Calculated properties

Calculations on NaBaAgSnS4 [I-4] (at 2 GPa) with HSE06 hybrid DFT yield a calculated band gap of 2.32 eV.
Calculations on rhombohedral Ca2Pt3Sb [R-3m] with DFT (PBEsol) yield a lowest optical phonon at the zone centre (negative if imaginary) of 69.01 cm⁻¹, a resistivity from phonons at 300 K (in the basal plane) of 20.63 μΩ cm, a resistivity from phonons at 300 K (along c) of 7.285 μΩ cm, an electron-phonon coupling constant λ of 0.272 and an electrons' mean free path at 300 K of 11.71 nm.
Calculations on CsRbSnBrCl3I2 [C2] with HSE06 hybrid DFT (remark: doubtful: the cell and its end members may not have kept one structure) yield an energy of mixing from Cs2SnBrCl3I2 and Rb2SnBrCl3I2 in the Fmm2 structure of -1.574 meV/atom.
With HSE06 hybrid DFT, we obtain for LaRhNiP2 [I-4m2] an elastic constant C33 of 226.7 GPa, an elastic constant C44 of 90.08 GPa, a Poisson's ratio (Hill average) of 0.293, a longitudinal speed of sound in a polycrystal of 5.605 km/s, a transverse speed of sound in a polycrystal of 3.030 km/s and an elastic Debye temperature of 400.5 K.
Calculations on B2 ScZn with HSE06 hybrid DFT yield a volume of 18.9 Å³/atom. Experiment gives it a volume of 18.80 Å³/atom (diffraction).
With HSE06 hybrid DFT, we obtain for BiGa2Al3As6 [P3m1] an energy of formation of -0.38 eV/atom.
With r2SCAN meta-GGA, we obtain for RbTaSI3Cl [P1] (remark: doubtful) a mean electron mass of 1.76 m_e.
With PET-OMat-S (machine-learned potential), we obtain for rhombohedral InFeB2O6 [R-3] (remark: not the ground state) a lowest optical phonon at the zone centre (negative if imaginary) of 170.5 cm⁻¹.